Simulation summary

With r2SCAN-L, we obtain for V₂GeC (P6₃/mmc) (remark: without LO-TO splitting) a highest optical phonon frequency at Γ of 655 cm⁻¹.

With r2SCAN+D3, we obtain for RbTiO(PO₄) (rubidium titanyl phosphate) (Pna2₁) a calculated minimum vertical gap between the valence and conduction bands of 3.57 eV. Measurements on it find an optical gap of 3.44 eV (along a, polarized transmission).

With rVV10, we obtain for MgCr2O4 (Cmcm) a rigidity modulus μ of the isotropic aggregate of 91.4 GPa, a Young's modulus (isotropic average) of 236 GPa, an isotropic Poisson ratio ν of 0.290, a C11 of 336 GPa, a C12 of 125 GPa and a C13 of 79.1 GPa.

With r2SCAN-L, we obtain for marcasite-type osmium diantimonide a cell volume per atom of 22 Å3/atom. Experimentally, it has a volume of 20.95 Å³/atom (diffraction).

Calculations on colquiriite LiCAF with optB88-vdW yield a rigidity modulus μ of the isotropic aggregate of 38.5 GPa, a Young's modulus (isotropic average) of 98.0 GPa, an isotropic Poisson ratio ν of 0.273, a C11 of 121 GPa, a C12 of 43.3 GPa and a C13 of 52.7 GPa. As measured, it has a Young's modulus of 96 GPa.

With HSE06+D3, we obtain for AsSeI (P2₁/c) an a-axis length of 8.613 Å, a unit-cell edge length b of 3.980 Å, a c lattice constant of 12.658 Å and a β angle of 130.04 degrees.

With r2SCAN+D3, we obtain for columbite manganese niobate (remark: D3 may have made this false) a cell volume per atom of 12 Å3/atom. In experiments on MnNb2O6 (Pbcn), the volume is 11.73 Å³/atom (diffraction).

Calculations on BiTeI (bismuth telluroiodide) (P3m1) with LDA (remark: of the electrons alone, at long wavelengths) yield an index of refraction (n) of 3.79 and a Δn of 0.639.

With HISS, we obtain for CdCl2-type cobalt chloride (r2SCAN+U+rVV10 relaxed structure) a calculated minimum vertical gap between the valence and conduction bands of 5.32 eV. In the lab, CoCl2 (R-3m) shows an optical gap of 3.35 eV (single crystal, charge-transfer absorption edge).

With AM05, we obtain for Ga₃Ce₃Ge₂O₁₀S₃ (P6̄2c) an a-axis length of 10.099 Å and a c lattice constant of 7.343 Å.

With optB88-vdW, we obtain for alpha-AlCe₃ a magnetic moment per atom of 0.6 μB/atom.

With r2SCAN0, we obtain for delafossite silver gallium oxide (R3̄m) a formation energy of -1.4 eV/atom.